DFT results

Calculations on ZrCoBi (F-43m) (+0.75% uniaxial strain along [110]) with B3LYP yield a computed bandgap of 1.87 eV.
Calculations on Tl2TaNbO6 (P4/mmm) (+2% uniaxial strain along [110]) with PBE (remark: doubtful: the gap is so narrow that the bands may be crossed or inverted) yield a computed bandgap of 0.06 eV.
With HSE06@PBE, we obtain for HfSn3O8 (Cmmm) (at 4.5 GPa) a computed bandgap of 2.62 eV.
With PW91, we obtain for Ge1 O4 Zr1 (Cmmm) a computed bandgap of 1.33 eV.
With revTPSS, we obtain for ScAlO3 (R3) (R3 order with 71% unlike pairs) a computed bandgap of 4.70 eV.
As measured, unstrained KTaO3 (perovskite, Pm-3m) has a band gap of 3.5 eV (approximate). Calculations on cubic KTaO3 (under biaxial strain of -1% in the (001) plane) with PBE0 yield a computed bandgap of 4.21 eV.
Calculations on Al1 B5 N6 (P3m1) (+2% uniaxial strain parallel to [1-100]) with GW (G₀W₀@PBE) yield a computed bandgap of 4.93 eV.
Measurements on In0.5Ga0.5N (alloy, wurtzite, P63mc) find a band gap of 1.75 eV (film, 295 K, optical absorption). Calculations on ordered In0.5Ga0.5N (P3m1) with r2SCANh yield a computed bandgap of 1.33 eV.
Measurements on unstrained AlSb (F-43m) find a band gap of 1.65 eV (indirect). Calculations on wurtzite AlSb (P63mc) (+2.25% biaxial strain in the (0001) plane, other dimensions held) with GW (G₀W₀@PBE) yield a computed bandgap of 1.39 eV.
With optB88-vdW, we obtain for hexagonal La2O2S (P-3m1) a computed bandgap of 2.97 eV.
In the lab, S1 Se1 Zr1 (alloy, P-3m1) shows a band gap of 1.32 eV (optical absorption). Calculations on S1 Se1 Zr1 (P3m1) with GW (G₀W₀@PBE) yield a computed bandgap of 1.16 eV.
Calculations on GeSiN2O (Cm) (+3% uniaxial strain along [010], other dimensions held) with HSE06@PBE yield a computed bandgap of 4.62 eV.
Calculations on C3 Nb1 Si2 (I-4m2) with LAK yield a computed bandgap of 0.00 eV.
Calculations on Al1 As5 Ga3 In1 (C2) (40% unlike-species pairs, C2 ordering) with PBEsol yield a computed bandgap of 0.43 eV.
In experiments on Co (P63/mmc), the band gap is 0 eV (a metal, no gap). Calculations on Co (Im-3m) with WC+SOC yield a computed bandgap of 0.00 eV.
Calculations on Al1 O4 Ta1 (P2/c) (P = 5 GPa) with HSE06@PBE yield a computed bandgap of 5.49 eV.
With optB88-vdW, we obtain for Ni2CuSn (Fm-3m) a computed bandgap of 0.00 eV.
Experiment gives Bi4 Ge1 Te7 (P-3m1) a band gap of 0.21 eV (powder, temperature dependence of resistivity in the intrinsic region). Calculations on Bi4 Ge1 Te7 (P-3m1) with HSE06@PBE yield a computed bandgap of 0.65 eV.
Calculations on La1 Na1 O6 Ti2 (P4/mmm) with PW91 yield a computed bandgap of 2.00 eV.
With HSE06, we obtain for Sb2Se2Te (R3m) (+2% biaxial strain in the (0001) plane, other dimensions held) (remark: doubtful: the step to a band edge, which was taken from another method's bands, may not hold here) a computed bandgap of 0.29 eV.
In the lab, LaCoO3 (perovskite, R-3c) at ambient pressure shows a band gap of 0.5 eV (low-spin state, t2g to eg gap). Calculations on cubic LaCoO3 (Pm-3m) (P = 10 GPa) with LDA (remark: doubtful: the result may owe much to the strain of another method's geometry) yield a computed bandgap of 0.00 eV.
Calculations on C1 Ge2 Sn3 (P3m1) with revPBE yield a computed bandgap of 0.00 eV.
With PBEsol, we obtain for Pd3As (I-4) (-1% biaxial strain in the (001) plane) a computed bandgap of 0.00 eV.
Calculations on Ga6PAs5 (P3m1) with PBE0 yield a computed bandgap of 2.15 eV.